Simulation summary

Crystal	Symmetry	Case	Method	Remark	Result	experiment
beta-Sn3N4	P63/m	(0001) surface, 6.9 Å film	PBEsol	-	calculated smallest valence-to-conduction band gap at the same k-point 0.263 eV	bulk Sn3N4 (γ, spinel, Fd-3m): band gap = 1.55 eV
TiSn₂S₃Se₃	No. 156	point defect Oᵢ (q = 0), 36-atom cell	r2SCAN	doubtful: the cells may differ in a second way, such as a distortion that only some of them made, so their differences needn't come from the stated change	calculated width of the largest electronic gap close to E_F 0.473 eV; calculated E_gap (HOMO-LUMO) 0.473 eV	-
SnGeBr₂I₂	No. 10	point defect Sb_Sn, 1 in 4	PET-MAD-S 1.6 (machine-learned potential)	doubtful: it includes the strain energy of another functional's geometry	substitutional energy 1.20 eV	-
NbWSn₂S₈	No. 8	two-dimensional (2D) nanosheet, 1 layer	PBE+D3(BJ)	-	formation energy per atom -0.44 eV per atom	-
NbWO₄(100) surface	No. 65	10.5 Å film	r2SCAN	-	workfunction 4.63 eV	-
C15 HfZn2	Fd-3m	Ta substituting for Hf, 25% Ta	rSCAN	-	electronic DOS in a window of about ±0.4 eV centered on the Fermi energy 0.828 states/eV per atom	-
θ-Al2O3	C2/m	(001) surface, 11.0 Å film	MACE-MPA-0+D3(BJ) (machine-learned potential)	-	surface energy 1.74 J/m^2	Al2O3 (phase not stated): mean surface energy = 0.905 J/m² (face)
PbTiBr₆	No. 146	two-dimensional (2D) nanosheet, 2 layers	PBE+D3(BJ)	doubtful	electron affinity (EA) 5.41 eV	-
CdGePAs(11-20) surface	No. 160	4.1 Å film	r2SCAN	-	surface energy 0.24 J/m^2	-
tetragonal PbO	-	two-dimensional (2D) nanosheet, 4 layers	r2SCAN	-	calculated smallest valence-to-conduction band gap at the same k-point 2.374 eV	bulk PbO (P4/nmm): smallest direct gap = 2.84 eV (300 K, optical absorption)
Be3CuO4	Amm2	F substituting for O (next to 4 Be), 1 in 16	r2SCAN	doubtful	electronic DOS in a window of about ±0.4 eV centered on the Fermi energy 0.140 states/eV per atom; near-E_F spin polarization -86.56 %	-
Co₃NiSi₈	No. 69	point defect Fe_Co (site 2 of 2), 1 in 6	RPBE	-	electronic DOS in a window of about ±0.4 eV centered on the Fermi energy 0.329 states/eV per atom	-
PtPdSe4	P21/c	(001) surface, 11.8 Å film	HSE06@PBE	-	calculated energy band gap 0.74 eV	-
In₂GaAl₃P₃As₃(010) surface	No. 8	18.2 Å film	PBEsol	-	ionization potential 5.25 eV	-
LaYAl2O6	R32	neutral Al vacancy, 40-atom cell, from the pure elements	PBE	-	E_f 11.60 eV	-
Co	-	(111) surface slab, about 8 Å thick, with Pd for the outermost Co	PBEsol	-	magnetic moment per atom 0.96 μB per atom	-
VW₂N₃(010) surface	No. 38	7.1 Å film	PBE	-	electronic DOS in a window of about ±0.2 eV centered on the Fermi energy 0.496 states/eV per atom	-
CoB	Pnma	-	PW91	doubtful	electronic DOS in a window of about ±0.2 eV centered on the Fermi energy 0.173 states/eV per atom	-
Ge₃Si₃N₈	No. 6	point defect Va_N (q = 0) (site 3 of 8), 28-atom cell, from the pure elements	PET-OMat-S (machine-learned potential)	-	E_f 3.11 eV	-
Li6CdTl5	P3m1	Al substituting for Li (site 6 of 6), 16.7% Al	PBEsol	-	cell parameter a 4.752 angstrom; c lattice constant 12.48 angstrom; ⟨d_NN⟩ (dopant site, 8-fold coordination) 2.981 angstrom; relative change in volume per atom 0.957 %	-
VPd₃Ni₂SiGe₂	No. 6	-	SevenNet-l3i5 (machine-learned potential)	-	compression modulus 175 GPa	-
AgBiS(010) surface	No. 62	6.6 Å film	PBE	-	average nearest-neighbor distance ⟨d_NN⟩ 2.477 angstrom; slab thickness between the outermost nuclei 4.636 angstrom; minimum interatomic distance 2.381 angstrom	-
Sn₃PbSi₄C₅Ge₃	No. 6	-	MACE-MPA-0 (machine-learned potential)	-	modulus of rigidity (Hill average) 33.08 GPa; Young's modulus (Voigt–Reuss–Hill average) 88.27 GPa; maximum zone-centre vibrational frequency of the computational cell 628.0 cm-1; energy of mixing ΔE_mix (reference states: Sn₄Si₄C₅Ge₃ and Pb₄Si₄C₅Ge₃, both in space group Pm) -13.80 meV atom⁻¹; Poisson's ratio from the Hill-averaged bulk and shear moduli 0.334; polycrystalline longitudinal sound velocity 4.843 km/s	-
RuPd2NiSi8	Cm	-	MACE-MPA-0 (machine-learned potential)	-	θ_D from the mean sound velocity 248.0 K	-
SeS	No. 5	-	MACE-MPA-0+D3(BJ) (machine-learned potential)	doubtful: it relaxed to a cell whose proportions differ from the given one's by over 8%	mean atomic volume 27.3 Å³/atom	-
NiAs-type ZrTe(11-20) surface	-	5.5 Å film	LDA	-	calculated energy band gap 0.00 eV	-
MnFePtNi	No. 99	point defect Cr_Fe, 1 in 8	LDA	-	cell parameter a 2.606 angstrom; c lattice constant 6.994 angstrom; ⟨d_NN⟩ (dopant site, 12-fold coordination) 2.539 angstrom; relative change in volume per atom 0.130 %	-
W₂GeSi₃	No. 38	-	LDA	doubtful: it includes the strain energy of another functional's geometry	formation energy per atom -0.31 eV per atom	-
PbCl2	Fm-3m	(110) surface, 4.9 Å film	PBEsol	-	calculated energy band gap 3.56 eV	bulk PbCl2 (orthorhombic, Pnma): band gap = 4.88 eV (298 K)
InAlAs₂(11-20) surface	No. 156	6.2 Å film	r2SCAN	-	ionization potential 5.54 eV	-
Ni2GeSi	P21/m	(010) surface, 6.8 Å film	PBE	-	electronic DOS in a window of about ±0.2 eV centered on the Fermi energy 0.449 states/eV per atom	-
In₂SeS	No. 164	two-dimensional (2D) nanosheet, 2 layers	PBE+D3(BJ)-ATM	-	cleaving energy 0.27 J/m^2	-